DFT results

1. sylvanite AgAuTe4: BLYP, Reuss's bound, as under hydrostatic pressure bulk elastic modulus 14 GPa; vs lab value: bulk modulus 41.1 GPa (low-pressure monoclinic P2/c, single crystal, 300 K, high-pressure XRD)